tetragonal TiZr2Ru (I4/mmm) / HSE06 (remark: doubtful: it includes the strain energy of another functional's geometry) / energy of formation: -0.37 eV/atom
monoclinic TiGeN2O (Cc) / PBEsol / static permittivity: 9.3
scheelite-type LuVO4 / LDA+U / theoretical smallest direct gap: 2.913 eV; vs measured: LuVO4 (I41/amd): band gap = 3.87 eV (luminescence excitation spectra)
tetragonal BaMg6Al2 (P4/mmm) / r²SCAN / lattice constant a: 4.783 Å / lattice constant c: 9.913 Å / density: 2.468 g/cm³ / mean distance to the nearest neighbour: 2.974 Å
cubic perovskite SrFeO3 (Pm-3m) / HSE06 / density of states within about 0.4 eV of the Fermi level: 0.078 states/eV per atom / spin polarisation near the Fermi level: 98.75 % / largest spin moment on one atom: 3.638 μB; vs measured: ordered moment = 2.7 μB (cubic perovskite, for Fe, spiral order, near-stoichiometric oxygen)
wurtzite-kesterite Cu2ZnSiS4, +1.5% biaxial strain in the (001) plane / PET-MAD-S 1.6+D3(BJ) (machine-learned potential) / energy relative to the unstrained cell: 3.697 meV/atom / mean in-plane stress, positive in tension: 2.202 GPa
NbAgIn2 (P4/mmm) / r²SCAN / density of states within about 0.2 eV of the Fermi level: 0.274 states/eV per atom / mean Fermi velocity: 5.893 10⁵ m/s / Drude plasma energy (mean over directions): 4.110 eV / Drude plasma energy (in the basal plane): 4.022 eV / Drude plasma energy (along c): 4.280 eV / resistivity times mean free path, ρλ (mean over directions): 22.18 10⁻¹⁶ Ω m²
monoclinic In3GaAlN5 (Cm), at 4 GPa / PBEsol / volume: 13.2 Å³/atom